Calculated properties

Q: What does GW (G0W0 from PBE) give for WMoS₂Se₂ (Pm, monoclinic) ((001) biaxial strain, ε = -1.5%) (remark: doubtful)?
A: The computed Eg (direct) is 1.706 eV.
Experimentally, WMoS2Se2 (alloy, P63/mmc) has an optical gap of 1.74 eV (nanostructure, UV-Vis absorbance).

Q: What does optB88-vdW give for W₂Mo₂S₃Se₅ (Cm, monoclinic)?
A: The directionally averaged hole effective mass (harmonic mean) is 0.841 m_0.

Q: What does PBEsol give for LuAuGe (P6₃mc, hexagonal) (+1% uniaxial deformation along [0001])?
A: The atomic volume is 20 Å³/atom.
Experiment gives unstrained LuAuGe (P63mc) a volume of 19.68 Å³/atom (diffraction).

Task: estimate the PBE result for K₄LiGaF₈ (C2/m, monoclinic).
Answer: computed Eg (direct) 4.714 eV

Task: estimate the PBEsol result for CoPdGe₂ (P2₁, monoclinic) ((001) biaxial strain, ε = -2%).
Answer: electronic density of states near the Fermi level (within about 0.2 eV) 0.506 states/eV per atom, E_strain 3.451 meV atom⁻¹ and mean in-plane stress σ∥ (positive = tensile) -1.936 GPa

Task: estimate the Tersoff (force field) result for Ge-IV.
Answer: Hill-averaged shear modulus GH 37.67 GPa, VRH-averaged elastic modulus E 96.25 GPa, energy relative to the lonsdaleite phase 262.9 meV atom⁻¹, Poisson's ratio (Voigt–Reuss–Hill average) 0.278, Vickers hardness (empirical model) 5.688 GPa and speed of sound (longitudinal, polycrystalline) 4.614 km/s
In experiments on Ge (Fd-3m), the shear modulus is 54.5 GPa (isotropic aggregate from single-crystal elastic data), the Young's modulus is 128 GPa, the Poisson's ratio is 0.28, the microindentation hardness is 800 kgf/mm² (single crystal) and the longitudinal speed of sound is 5.18 km/s (293 K).

Q: What does PBE+U give for K₂Cr₈O₁₇ (C2/m, monoclinic)?
A: The E_f is -2.0 eV/atom.

Task: estimate the LDA result for Ti2Si3C3Sn2 (P3m1).
Answer: electronic density of states near the Fermi level (within about 0.2 eV) 0.629 states/eV per atom, spin polarisation near the Fermi level 7.67 % and maximum spin magnetic moment on a single atom 0.245 Bohr magnetons

Q: What does PET-MAD-S 1.6 (machine-learned potential) give for Li2Mg2CS (P4mm)?
A: The E_f is -0.4 eV/atom.

Task: estimate the r2SCAN result for a sheet of MgI2.
Answer: ionization potential 6.7 eV

Task: estimate the SCAN result for GeCdSeTe (P-6m2) (on the lattice of GeZnSeTe).
Answer: electronic density of states near the Fermi level (within about 0.2 eV) 0.531 states/eV per atom

Q: What does AM05 give for 2H-CuInO₂ (P6₃/mmc, hexagonal) (+1% uniaxial deformation along [0001])?
A: The computed band gap is 0.3 eV.

Task: estimate the PBE result for BaSrZr2O6 (Amm2) (+2.4% biaxial strain in the (100) plane, other dimensions held).
Answer: conduction-band effective mass 0.68 m_0

Q: What does PET-OMat-S (machine-learned potential) give for YSeH (P6̄m2, hexagonal) ((0001) biaxial strain, ε = +1.5%)?
A: The E_strain is 4.911 meV atom⁻¹ and the mean in-plane stress σ∥ (positive = tensile) is 3.023 GPa.

Q: What does HSE06 give for rutile GeO₂ (P4₂/mnm, tetragonal) (at 2.5 GPa)?
A: The computed Eg (direct) is 3.680 eV.
As measured, GeO2 (rutile, P42/mnm) at ambient pressure has a band gap of 4.6 eV (single crystal, spectroscopic ellipsometry).

Task: estimate the LDA result for SnGe₃TeSe₃ (Pm, monoclinic) ((001) biaxial strain, ε = +2.4%).
Answer: conduction-band effective mass 0.23 m_0

Task: estimate the SevenNet-0 (machine-learned potential) result for InAg3O2 (R-3m) (remark: without LO-TO splitting).
Answer: highest Γ-point phonon frequency 453 cm-1

Q: What does PBEsol give for LiTaO₃ (P4/mbm, tetragonal)?
A: The E_f is -2.7 eV/atom.
When LiTaO3 (rhombohedral, R3c) is measured, the formation enthalpy is -1416 kJ/mol (powder, 298 K, oxide melt solution calorimetry with thermochemical cycle).

Q: What does PBE+D3(BJ) give for ZnPb₃O₄ (P4mm, tetragonal) (cell parameters taken from ZnSn₃O₄)?
A: The computed Eg (direct) is 1.312 eV.

Task: estimate the HSEsol result for CrNO4 (Cmcm).
Answer: magnetic moment 0.2 μB/atom

Task: estimate the PBE result for HfTiNbN3 (P3m1) (-2.4% biaxial strain in the (0001) plane).
Answer: unit-cell parameter a 3.049 Å, lattice parameter c 7.791 Å, calculated density 9.562 g/cm^3, average nearest-neighbor distance 2.168 Å, smallest first-neighbour distance of nitrogen 2.114 Å and maximum first-shell N–neighbour separation r_max 2.225 Å

Task: estimate the PBEsol result for cubic RbMgF₃.
Answer: atomic volume 13 Å³/atom

Q: What does PBE give for YVO₂Se₂ (P4̄m2, tetragonal) (at 1.5 GPa)?
A: The unit-cell parameter a is 3.630 Å, the lattice parameter c is 8.879 Å, the calculated density is 4.681 g/cm^3, the average nearest-neighbor distance is 2.234 Å, the smallest first-neighbour distance of oxygen is 2.139 Å and the maximum first-shell O–neighbour separation r_max is 2.139 Å.

Task: estimate the RPBE result for HfTiO4 (I-4m2) (+2% uniaxial strain along [001]).
Answer: E_strain 2.076 meV atom⁻¹ and σ (uniaxial, tension positive) 2.357 GPa

Task: estimate the LDA result for NbTaSi₂ (P4/mmm, tetragonal).
Answer: electronic density of states near the Fermi level (within about 0.2 eV) 0.624 states/eV per atom, mean magnitude of the group velocity on the Fermi surface 5.518 10⁵ m/s, Hill-averaged shear modulus GH 68.91 GPa, VRH-averaged elastic modulus E 182.4 GPa, stiffness matrix element C11 264.1 GPa and stiffness matrix element C12 205.7 GPa

Q: What does r2SCAN give for PbSi3C2Ge2 (Cmm2)?
A: The unit-cell parameter a is 6.347 Å, the unit cell dimension b is 7.906 Å, the lattice parameter c is 5.373 Å, the calculated density is 5.676 g/cm^3, the average nearest-neighbor distance is 2.105 Å and the smallest first-neighbour distance of lead is 2.498 Å.

Q: What does SevenNet-0 (machine-learned potential) give for Ge₄SSeTe₂ (C2/m, monoclinic)?
A: The atomic volume is 24 Å³/atom.

Task: estimate the PET-OMat-S (machine-learned potential) result for NiSi (Fm3̄m, cubic).
Answer: energy relative to the Pmmn phase 488.3 meV atom⁻¹

Task: estimate the PET-MAD-S 1.6 (machine-learned potential) result for MgTe₃ (P4̄2₁m, tetragonal) ((001) biaxial strain, ε = -3%) (remark: without LO-TO splitting).
Answer: highest Γ-point phonon frequency 264 cm-1

Q: What does PW91 give for zinc-blende GaP ((110) biaxial strain, ε = +1%)?
A: The computed Eg (direct) is 1.253 eV.
Experiment gives unstrained GaP (F-43m) a smallest direct gap of 2.88 eV (0 K).

Q: What does PBE+U give for LiCr3O6 (P2)?
A: The maximum spin magnetic moment on a single atom is 2.910 Bohr magnetons.

Q: What does HSE06 give for GaAlAs₂ (R3m, rhombohedral) ((0001) biaxial strain, ε = -2.4%)?
A: The computed Eg (direct) is 2.074 eV.